DFT results

trigonal Nb3WSi2C6 [#156], molybdenum replacing niobium (site 1 of 3), substituted fraction x = 1/9 / SOGGA (remark: doubtful: the average over energy may be far from the value at the Fermi level itself, and can even change the other way) / density of states within about 0.4 eV of the Fermi level: 0.467 states/eV per atom
Mg2V2O7 [C2/m], (110) surface, 10.1 Å film / HSE06 / theoretical band gap: 4.62 eV
monoclinic ordered Cd0.6Zn0.4S0.6Te0.4 [#8] / PBEsol / energy of formation: -0.55 eV/atom
Sc2Pd2Ga [Immm] / HSE06 / density of states within about 0.2 eV of the Fermi level: 0.456 states/eV per atom
orthorhombic Mg2GeO4 [#55], neutral vacant magnesium site, 28 atoms/cell / HSE06 / mean outward shift of the defect site's first shell of neighbours: 0.097 Å / largest shift of a host atom: 0.342 Å
hcp Sn(11-20) surface, 6.7 Å slab / PBEsol (remark: doubtful) / density of states within about 0.2 eV of the Fermi level: 0.363 states/eV per atom
ilmenite-type CdSnO3, rhodium replacing tin, substituted fraction x = 1/8 / RS-DDH / net spin moment of the cell: 1 μB
orthorhombic Ti6O(010) surface [#65], 4.1 Å slab / WC (remark: doubtful: it includes the strain energy of another functional's geometry) / surface energy: 2.78 J/m2
tetragonal Mn10FeCoNi8 [#87] / PET-OMat-S (machine-learned potential) / bulk modulus: 157 GPa
tetragonal HgIn2S4 [#141], neutral vacant indium site, 28 atoms/cell / r2SCAN / net spin moment of the cell: 3 μB / largest spin moment on one atom: 0.391 μB
BaCrO4 [Cmcm], (001) surface, 4.0 Å film / HSE06 / theoretical band gap: 4.41 eV; vs lab value: bulk BaCrO4 (Pnma): optical gap 2.63 eV (at an unstated temperature)
tetragonal ThNI [#129] / rVV10 / volume: 26.6 Å³/atom
orthorhombic InGa2As3 [#25], aluminum replacing gallium (site 2 of 3), substituted fraction x = 1/8 / rSCAN (remark: doubtful: it includes the strain energy of another functional's geometry) / substitution energy: -0.36 eV
hexagonal V4InC2As(11-20) surface [#187], 4.5 Å slab / HISS (remark: doubtful: it includes the strain energy of another functional's geometry) / surface energy: 2.18 J/m2
LaIrPd [Imma] / BEEF-vdW / volume: 20.0 Å³/atom
Pd2Au6Al, (100)-oriented slab, roughly 14 angstroms thick, using the ordered phase's crystallographic axes, outermost gold atoms replaced by platinum / PBEsol / density of states within about 0.2 eV of the Fermi level: 0.419 states/eV per atom